When CoPdPt<sub>2</sub>N [P4/mmm] is calculated with LDA, the formation enthalpy is 0.20 eV atom⁻¹.
When LaW<sub>2</sub>Si<sub>2</sub>C [P4/mmm] is calculated with r2SCAN+SOC, the formation enthalpy is -0.43 eV atom⁻¹.
Measurements on HgTe (F-43m) find a volume of 33.50 Å³/atom (diffraction). When zinc-blende HgTe is calculated with r2SCAN+rVV10, the mean atomic volume is 34.8 Å³ per atom.
When Li<sub>2</sub>NaInCl<sub>6</sub> [R3] (biaxially strained by -1.6% in the (10-10) plane) is calculated with CAM-B3LYP, the calculated direct gap E<sub>g</sub>,dir is 8.113 eV, the energy relative to the unstrained structure is 1.550 meV/atom and the average in-plane stress (tensile positive) is -0.718 GPa.
When ordered YSb<sub>0.2</sub>As<sub>0.8</sub> [Immm] (using the Sc<sub>5</sub>SbAs<sub>4</sub> cell parameters) is calculated with PBEsol, the lowest zone-centre optic mode frequency (negative when imaginary) is 62.23 cm-1.
When CuAlTe2 (I-42d) at ambient pressure is measured, the band gap is 2.06 eV (approximate). We ran PBEsol on CuAlTe2 [I-42d] (at 0.5 GPa) and found that its calculated VBM–CBM gap is 1.19 eV.
When Sn3Si2Ge [Imm2] is calculated with PBE0-1/3, the aggregate shear-wave velocity V<sub>S</sub> is 2.997 km/s and the Debye temperature from elastic constants is 328.9 K.
When TiVRu<sub>2</sub>N<sub>2</sub> [Imm2] is calculated with r2SCAN+SOC, the mean density of states in a window of roughly ±0.2 eV centred on E<sub>F</sub> is 0.609 states/eV per atom.